Calculated properties

- tetragonal lead(II) titanate, Ga_{Pb}, x_Ga = 25%: PBEsol (remark: doubtful) maximum local spin moment 0.363 Bohr magnetons
- CrSiS₃, 2D sheet: HSE06 (remark: not the ground state) maximum local spin moment 3.124 Bohr magnetons
- shandite Co₃Sn₂S₂: PBEsol (remark: doubtful: the moment doesn't fit the electron count, so bands are partly filled on this k-mesh) maximum local spin moment 0.307 Bohr magnetons; vs experiment: ordered moment 0.33 μB (rhombohedral shandite, single crystal, for Co, 10 K, SQUID hysteresis loop)
- EuAg₃Au₂ in Cmmm: PBEsol maximum local spin moment 6.585 Bohr magnetons, EuAu₅–EuAg₅ mixing energy (P6/mmm endmembers as reference) -18.53 meV per atom
- ilmenite NiTiO3 in R-3: PBEsol+U maximum local spin moment 1.711 Bohr magnetons; vs experiment: ordered moment 2.25 μB (ilmenite, for Ni)
- t-lanthanum orthovanadate, Zr_{V}, 1 out of 6: PBE maximum local spin moment 0.106 Bohr magnetons
- ordered Na₀.₅Li₀.₅CrF₄ in Immm: WC maximum local spin moment 2.759 Bohr magnetons
- copper chromium disulfide in R3m: PBEsol maximum local spin moment 2.815 Bohr magnetons; vs experiment: ordered moment 2.37 μB (for Cr, by neutron diffraction)